Task: estimate the HSE06 result for tetragonal MnCuCo4Sn2 in P4/mmm (remark: doubtful: the cell isn't fully relaxed).
Answer: density of states N(E) averaged over approximately EF ± 0.4 eV 0.309 states/eV per atom, spin polarization near the Fermi level -25.05 % and highest spin moment of any atom 4.059 μB

Task: estimate the HSE06 result for hexagonal TaNbC2 in P-6m2 (external pressure of 20 GPa).
Answer: theoretical band gap 0.00 eV

Task: estimate the HSE06 result for CaPbTl2Se2Br2 in R3m.
Answer: theoretical Eg^dir 1.917 eV

Q: What does LDA+U give for monoclinic Ag2Co2TeO6 in C2/m?
A: The highest spin moment of any atom is 2.617 μB.

Task: estimate the CHGNet 0.3.0 (machine-learned potential) result for cubic Lu2Pb2O7 in Fd-3m (external pressure of 4 GPa).
Answer: atomic volume 13.3 Å^3/atom

Task: estimate the rev-vdW-DF2 result for triclinic C18H12P4 in P-1.
Answer: reciprocal of the direction-averaged inverse hole effective mass 1.811 mₑ

Q: What does PBEsol give for tetragonal Y6CuAuAl4 in I4/mmm (lattice parameters set to Sc6CuAuAl4 values)?
A: The elastic constant C33 is 156.1 GPa, the elastic constant C44 is 90.66 GPa, the isotropic Poisson ratio (VRH) is 0.352, the polycrystalline P-wave velocity is 5.474 km s⁻¹, the shear sound speed (polycrystalline) is 2.617 km s⁻¹ and the Debye temperature (elastic) is 331.2 K.

Task: estimate the PBE0@PBE result for orthorhombic LaSO in Cmce (under biaxial strain of -3.6% in the (010) plane, other dimensions fixed).
Answer: theoretical band gap 3.39 eV
Measurements on LaSO (Cmce) find an optical gap of 2.56 eV (the onset of absorption within the sulphur pairs, at an unstated temperature, by diffuse reflectance, on a powder).

Task: estimate the r2SCAN result for tetragonal In3GaAs4 in I4/mmm ((001) in-plane biaxial strain of +0.8%).
Answer: a 5.661 Å, c lattice constant 11.16 Å, theoretical density 6.629 g/cm³, average nearest-neighbor distance ⟨dNN⟩ 2.740 Å, minimum first-shell distance around Ga 2.643 Å and longest Ga–neighbour distance in the first coordination sphere 2.831 Å

Q: What does HSE06 give for monoclinic Mg2CdZnTe4 in Cm (-0.5% [001] uniaxial strain)?
A: The atomic volume is 32.8 Å^3/atom.

Q: What does HSE06 give for CdSnP2 chalcopyrite ((001) in-plane biaxial strain of -1.5%)?
A: The out-of-plane strain normal to (001) is 1.669 %.

Q: What does HSE06 give for tetragonal Mg4LaGe3 in P4/mmm?
A: The atomic volume is 22.0 Å^3/atom.

Task: estimate the PBEsol+DMFT result for TaW4MoN6 in P-6m2.
Answer: largest lasting magnetic moment of any d shell in the paramagnetic regime 0.140 μB, maximum short-time (τ = 0) d-shell moment 1.730 μB and quasiparticle mass renormalisation 1.034

Q: What does PBEsol give for cubic Cs2PbHgCl6 in Fm-3m (-2.4% [111] uniaxial strain)?
A: The atomic volume is 31.9 Å^3/atom.

Q: What does HSE06 give for rhombohedral BeZn6Se7 in R3m?
A: The theoretical Eg^dir is 2.548 eV, the reciprocal of the direction-averaged inverse hole effective mass is 0.348 mₑ, the Hill shear modulus is 30.83 GPa, the Young's modulus E in the Hill approximation is 79.74 GPa, the elastic constant C11 is 110.0 GPa and the elastic constant C12 is 43.41 GPa.

Q: What does HISS give for monoclinic Ta4ReTe10 in Cm (under biaxial strain of +2% in the (001) plane, other dimensions fixed)?
A: The density of states N(E) averaged over approximately EF ± 0.4 eV is 0.323 states/eV per atom.

Task: estimate the SevenNet-0 (machine-learned potential) result for monoclinic Ag7Ni in C2/m.
Answer: Hill shear modulus 18.20 GPa, Young's modulus E in the Hill approximation 51.43 GPa, isotropic Poisson ratio (VRH) 0.413, polycrystalline P-wave velocity 3.531 km s⁻¹, shear sound speed (polycrystalline) 1.359 km s⁻¹ and Debye temperature (elastic) 178.0 K

Task: estimate the HSEsol result for cubic Sr2CoWO6 in Fm-3m.
Answer: net magnetic moment μ 0.30 μB per atom

Task: estimate the HSEsol result for orthorhombic In2O3 in Cmc21 ((001) in-plane biaxial strain of +1.5%).
Answer: theoretical Eg^dir 2.552 eV
Experimentally, unstrained In2O3 (bixbyite, Ia-3) has a band gap of 2.9 eV.

Task: estimate the SevenNet-l3i5 (machine-learned potential) result for tetragonal SrCu2GeSe4 in I-42m.
Answer: ΔEf -0.66 eV per atom

Q: What does HSE06 give for MnIrCoPb in F-43m (on the lattice of MnIrCoGe)?
A: The theoretical band gap is 0.00 eV.

Q: What does rev-vdW-DF2 give for monoclinic AlSbSe in P21/m?
A: The reciprocal of the direction-averaged inverse hole effective mass is 0.711 mₑ.

Q: What does BEEF-vdW give for rhombohedral AsSb2Te4 in R-3m?
A: The ΔEf is -0.01 eV per atom.

Q: What does r2SCAN give for tetragonal Cr3Rh4 in I4/mmm ((001) in-plane biaxial strain of +1.5%)?
A: The density of states N(E) averaged over approximately EF ± 0.2 eV is 1.003 states/eV per atom and the mean biaxial stress (tension positive) is 5.902 GPa.